{"formula": "orthorhombic La3CrPbO8", "sg": "Cmcm", "xc": "DFT-r2SCAN", "magnetic moment per atom [μB/atom]": 0.08}
{"formula": "trigonal MnTaP2", "sg": "P-3m1", "xc": "DFT-r2SCAN", "magnetic moment per atom [μB/atom]": 0.63}
{"formula": "trigonal MnSiSb2", "sg": "P3m1", "case": "-1.5% biaxial strain parallel to (0001)", "xc": "DFT (LDA)", "magnetic moment per atom [μB/atom]": 0.76}
{"formula": "bcc elemental iron", "sg": "Im-3m", "experiment": "saturation moment per atom 2.2 μB (bcc)", "xc": "AM05", "magnetic moment per atom [μB/atom]": 2.12}
{"formula": "monoclinic LiFeTiO4", "sg": "C2", "experiment": "LiFeTiO4 (spinel, Fd-3m): saturation moment per atom 0.02 μB (quenched from 1000 °C)", "xc": "DFT-r2SCAN", "magnetic moment per atom [μB/atom]": 0.00}
{"formula": "cubic Fe4Co3Ni", "sg": "Im-3m", "case": "ε_[111] = +2%, uniaxial", "xc": "DFT-PBE", "magnetic moment per atom [μB/atom]": 2.12}
{"formula": "Ag5MnAsO6", "sg": "P-31c", "xc": "PBE+U", "magnetic moment per atom [μB/atom]": 0.38}
{"formula": "trigonal TiNbCrN3", "sg": "P3m1", "case": "using the TiNbMoN3 cell parameters", "xc": "revTPSS", "magnetic moment per atom [μB/atom]": 0.42}
{"formula": "PrBiSe2Cl2", "sg": "P4mm", "xc": "DFT-r2SCAN", "magnetic moment per atom [μB/atom]": 0.33}
{"formula": "cubic tricobalt tetraoxide", "sg": "Fd-3m", "xc": "DFT-r2SCAN", "magnetic moment per atom [μB/atom]": 0.00}
{"formula": "rutile molybdenum(IV) oxide", "case": "P = 5 GPa, relaxed from Pnnm", "xc": "DFT (LDA)", "magnetic moment per atom [μB/atom]": 0.41}
{"formula": "orthorhombic iron orthoniobate", "sg": "Cmmm", "case": "AFM stacking of FM (110) layers", "xc": "LAK", "magnetic moment per atom [μB/atom]": 0.00}